Calculated properties

formula	space group	case	method	electron affinity [eV]	experimental value
hexagonal Y<sub>2</sub>O<sub>2</sub>S(11-20) surface	P-3m1	film 3.8 angstroms in thickness	HSE06@PBE	1.86	-
ZnGeCSe(11-20) surface	R3m	film 5.3 angstroms in thickness	GGA-PBE	4.33	-
HfTiO4	-	(100) film, about 8 Å thick, with Se for the outermost O	GGA-PBEsol	4.43	-
HfSnO<sub>4</sub>(010) surface	P2<sub>1</sub>/c	film 4.8 angstroms in thickness	GGA-PBEsol	5.41	-
chalcopyrite AgInS<sub>2</sub>(110) surface	-	film 8.2 angstroms in thickness	HSE06@PBE	4.38	-
2H-SiC(10-10) surface	-	hydrogen-terminated film, 8.0 Å thick	DFT-LDA	2.34	-
rhombohedral GeSe	R3m	(11-20) surface, 15.7 Å film	HSE06@PBE	4.02	GeSe (Pnma): electron affinity = 4.27 eV (ionisation energy less the band gap)
Li2TaNbO6	R-3	(11-20) surface, 7.8 Å film	revPBE	3.96	-
NaNO2	Imm2	(100) surface, 8.9 Å film	HSE06@PBE	2.50	-
Mg4Se3Te	Cm	(010) surface, 10.8 Å film	HSE06+D3(BJ)	3.13	-
Si<sub>2</sub>GeSn(11-20) surface	R3m	hydrogen-terminated film, 4.1 Å thick	GGA-PBEsol	3.04	-
ScAgP<sub>2</sub>S<sub>6</sub>	P-31c	two-dimensional (2D) nanosheet, layer number N = 1	HSE	3.71	-
B1 AlN(001) surface	-	film 10.1 angstroms in thickness	GGA-PBEsol	1.44	AlN (phase not stated): electron affinity = 1.9 eV (clean surface, approximate)
δ-GaSe	-	two-dimensional (2D) nanosheet, 4L	DFT-LDA	4.40	GaSe (phase not stated): electron affinity = 3.35 eV
zinc blende SnC(110) surface	-	hydrogen-terminated film, 5.3 Å thick	HSE06@PBE	2.09	-
3R-MoS<sub>2</sub>	R3m	two-dimensional (2D) nanosheet, layer number N = 1	r²SCAN	4.26	MoS2 (P63/mmc): electron affinity = 4 eV
KLaTi<sub>2</sub>O<sub>6</sub>(100) surface	I-42m	film 11.1 angstroms in thickness	DFT-LDA	3.99	-
GaAs(110) surface	-	film 14.2 angstroms in thickness	PBE+D3(BJ)	4.14	electron affinity = 4.07 eV (single crystal, (110) face, photoelectric threshold minus gap)
CaC2-type BaO<sub>2</sub>(001) surface	-	film 10.4 angstroms in thickness	PW91	1.66	-
InAlN2	P3m1	(11-20) surface, 8.3 Å film	PBE+D3(BJ)	4.26	-
cubic CsO<sub>4</sub>Cl(001) surface	-	film 16.2 angstroms in thickness	r²SCAN	1.16	-
orthorhombic GeS	Pnma	sheet, 1 layer	vdW-DF-cx	3.39	GeS (Pnma): electron affinity = 4.11 eV (photoemission ionisation energy minus band gap)
Ta<sub>2</sub>O<sub>5</sub>(010) surface	Cmmm	film 19.7 angstroms in thickness	HSE06@PBE	3.89	Ta2O5 (phase not stated): electron affinity = 3.3 eV
GeSe<sub>2</sub>(110) surface	I-42d	film 12.9 angstroms in thickness	r²SCAN+D3(BJ)	4.70	-